In experiments on YZnAsO (P4/nmm), the band gap is 1.9 eV (optical). Calculations on YZnAsO in R-3m, #166 with HSE06 yield a theoretical least direct gap of 1.51 eV, a theoretical band gap with spin-orbit coupling of 1.33 eV, a density of 5.82 g/cm³ and an energy above competing phases of 14 meV/atom.
With r2SCAN+rVV10, we obtain for Ca3Ru2O7 in Cmc21 a theoretical band gap of 0.0 eV.